rubidium copper gallium nitride RbCuGaN2 in P-4m2 | PET-OMat-S (machine-learned potential) | elastic constant C11: 86.50 GPa | elastic constant C12: 36.50 GPa | elastic constant C13: 30.68 GPa | elastic constant C33: 80.56 GPa | elastic constant C44: -5.55 GPa
Ba2LaTaO6 in R-3 | PBEsol (remark: doubtful: the cell is unstable against strain in DFT) | elastic constant C11: 160.6 GPa | elastic constant C12: 162.2 GPa | elastic constant C13: 92.42 GPa | elastic constant C33: 176.0 GPa | elastic constant C44: -25.90 GPa
zirconium niobium oxide ZrNbO4 in P-4m2 | MACE-MPA-0 (machine-learned potential) | elastic constant C11: 314.8 GPa | elastic constant C12: 225.0 GPa | elastic constant C13: 83.54 GPa | elastic constant C33: 280.8 GPa | elastic constant C44: -36.11 GPa
scandium aluminum oxide ScAlO3 in R-3c | r2SCAN (remark: doubtful: the cell is unstable against strain in DFT) | elastic constant C11: 211.2 GPa | elastic constant C12: 419.2 GPa | elastic constant C13: 92.88 GPa | elastic constant C33: 339.9 GPa | elastic constant C44: 112.0 GPa
B2 RhTi | PBE (remark: doubtful: the cell is unstable against strain in DFT) | elastic constant C11: 141.0 GPa | elastic constant C12: 212.6 GPa | elastic constant C44: 58.40 GPa
lead zinc telluride PbZnTe2 in P-4m2 | PET-OMAD-S (machine-learned potential) (remark: doubtful: the cell is unstable against strain in DFT) | elastic constant C11: 43.49 GPa | elastic constant C12: 20.66 GPa | elastic constant C13: 32.16 GPa | elastic constant C33: 57.94 GPa | elastic constant C44: -25.88 GPa
calcium zinc oxide CaZn3O4 in R3m | rigid-ion Morse (force field) (remark: doubtful: the cell is unstable against strain in DFT) | elastic constant C11: 139.6 GPa | elastic constant C12: 104.2 GPa | elastic constant C13: 84.96 GPa | elastic constant C33: 239.8 GPa | elastic constant C44: -43.69 GPa
MnPtAgSn in F-43m | MACE-MPA-0 (machine-learned potential) | elastic constant C11: 124.3 GPa | elastic constant C12: 125.6 GPa | elastic constant C44: 51.53 GPa
titanium oxide TiO2 in P42/nmc | PBEsol (remark: doubtful: the cell is unstable against strain in DFT) | elastic constant C11: 299.4 GPa | elastic constant C12: 331.1 GPa | elastic constant C13: 67.61 GPa | elastic constant C33: 193.9 GPa | elastic constant C44: -152.1 GPa
Pt | GFN1-xTB (tight binding) | elastic constant C11: 196.3 GPa | elastic constant C12: 192.6 GPa | elastic constant C44: -29.87 GPa; vs measured: C11 346.7 GPa (single crystal, 300 K), C12 251 GPa (cubic, single crystal, 298 K), C44 77 GPa (fcc)
YScO3 in P3m1, on the lattice of LaScO3 | MACE-MPA-0 (machine-learned potential) | elastic constant C11: 162.8 GPa | elastic constant C12: 62.62 GPa | elastic constant C13: 12.60 GPa | elastic constant C33: -16.81 GPa | elastic constant C44: 45.46 GPa
indium aluminum oxide InAlO3 in R3m | MACE-MPA-0+D3(BJ) (machine-learned potential) | elastic constant C11: 210.0 GPa | elastic constant C12: 201.3 GPa | elastic constant C13: 121.5 GPa | elastic constant C33: 229.9 GPa | elastic constant C44: 60.43 GPa
Sc2BN3 in P-3m1 | PET-OMat-S (machine-learned potential) | elastic constant C11: 102.0 GPa | elastic constant C12: 433.3 GPa | elastic constant C13: 115.6 GPa | elastic constant C33: 458.4 GPa | elastic constant C44: -40.17 GPa
lanthanum iron aluminum oxide LaFeAl2O6 in P4/mmm | SevenNet-0 (machine-learned potential) (remark: not the ground state) | elastic constant C11: 328.6 GPa | elastic constant C12: 182.8 GPa | elastic constant C13: 154.2 GPa | elastic constant C33: 319.3 GPa | elastic constant C44: -74.02 GPa
lithium bismuth oxide LiBiO2 in P4mm | vdW-DF2 (remark: doubtful: the cell is unstable against strain in DFT) | elastic constant C11: 87.92 GPa | elastic constant C12: 104.7 GPa | elastic constant C13: 6.58 GPa | elastic constant C33: 39.15 GPa | elastic constant C44: 3.08 GPa
intermetallic PtCuAl2 in P-3m1 | PET-OMAD-S (machine-learned potential) | elastic constant C11: 96.21 GPa | elastic constant C12: 116.1 GPa | elastic constant C13: 85.94 GPa | elastic constant C33: 238.5 GPa | elastic constant C44: 50.76 GPa
Nb in Fm-3m | r2SCAN (remark: doubtful: the cell is unstable against strain in DFT) | elastic constant C11: -18.54 GPa | elastic constant C12: 263.2 GPa | elastic constant C44: -43.32 GPa
silver palladium hydride Ag2PdH4 in I4/mmm | PBE (remark: doubtful: the cell is unstable against strain in DFT) | elastic constant C11: 113.0 GPa | elastic constant C12: 22.53 GPa | elastic constant C13: 39.42 GPa | elastic constant C33: 115.0 GPa | elastic constant C44: -24.57 GPa
intermetallic Pt3Cu3Al2 in R-3m | PET-OMat-S (machine-learned potential) | elastic constant C11: 209.1 GPa | elastic constant C12: 160.6 GPa | elastic constant C13: 84.94 GPa | elastic constant C33: 128.1 GPa | elastic constant C44: 2.93 GPa
Fe5Co2MnNi2 in P4/mmm | PET-OMat-S (machine-learned potential) | elastic constant C11: 139.9 GPa | elastic constant C12: 146.4 GPa | elastic constant C13: 122.8 GPa | elastic constant C33: 179.2 GPa | elastic constant C44: 102.3 GPa
zinc tin oxide ZnSnO2 in I4mm | PBEsol | elastic constant C11: 120.3 GPa | elastic constant C12: 122.2 GPa | elastic constant C13: 53.59 GPa | elastic constant C33: 155.8 GPa | elastic constant C44: 23.70 GPa
CsKO in F-43m | MACE-MPA-0 (machine-learned potential) | elastic constant C11: 66.76 GPa | elastic constant C12: 10.09 GPa | elastic constant C44: -4.65 GPa
ruthenium nickel silicide RuNiSi4 in R-3m | SevenNet-l3i5 (machine-learned potential) | elastic constant C11: 161.4 GPa | elastic constant C12: 144.7 GPa | elastic constant C13: 134.9 GPa | elastic constant C33: 173.0 GPa | elastic constant C44: 8.70 GPa
intermetallic WAl in P4/mmm | MACE-MPA-0 (machine-learned potential) (remark: doubtful: the cell is unstable against strain in DFT) | elastic constant C11: 413.7 GPa | elastic constant C12: 222.2 GPa | elastic constant C13: 142.4 GPa | elastic constant C33: 288.2 GPa | elastic constant C44: 57.02 GPa
scandium phosphide ScP in Fm-3m, cell parameters taken from PrP | MACE-MPA-0 (machine-learned potential) | elastic constant C11: -3.81 GPa | elastic constant C12: 19.43 GPa | elastic constant C44: 42.91 GPa
intermetallic Ag2PtGa in F-43m | SevenNet-0 (machine-learned potential) | elastic constant C11: 113.3 GPa | elastic constant C12: 124.2 GPa | elastic constant C44: 2.59 GPa
rock-salt CTi in Fm-3m | PBE (remark: doubtful) | elastic constant C11: 518.7 GPa; vs measured: C11 500 GPa
Sc2Ru3Cu3C2 in P-4m2 | PET-OMat-S (machine-learned potential) | elastic constant C11: 318.2 GPa | elastic constant C12: 121.7 GPa | elastic constant C13: 114.7 GPa | elastic constant C33: 325.8 GPa | elastic constant C44: -19.39 GPa
magnesium tin zinc oxide MgSnZn2O4 in P3m1 | MACE-MPA-0 (machine-learned potential) (remark: doubtful: the cell is unstable against strain in DFT) | elastic constant C11: 135.4 GPa | elastic constant C12: 69.14 GPa | elastic constant C13: 50.84 GPa | elastic constant C33: 133.7 GPa | elastic constant C44: -39.25 GPa
SrSnO2 in P4mm | rev-vdW-DF2 (remark: doubtful: the cell is unstable against strain in DFT) | elastic constant C11: 82.86 GPa | elastic constant C12: 105.6 GPa | elastic constant C13: 41.95 GPa | elastic constant C33: 31.93 GPa | elastic constant C44: 27.56 GPa
gold cobalt palladium antimonide Au4Co2Pd3Sb3 in P3m1 | MACE-MPA-0 (machine-learned potential) | elastic constant C11: 88.97 GPa | elastic constant C12: 96.22 GPa | elastic constant C13: 79.81 GPa | elastic constant C33: 110.1 GPa | elastic constant C44: -38.13 GPa
intermetallic Cu2Co3Ni3 in R-3m | PET-OMat-S (machine-learned potential) | elastic constant C11: 312.7 GPa | elastic constant C12: 146.4 GPa | elastic constant C13: 91.70 GPa | elastic constant C33: 367.3 GPa | elastic constant C44: 31.98 GPa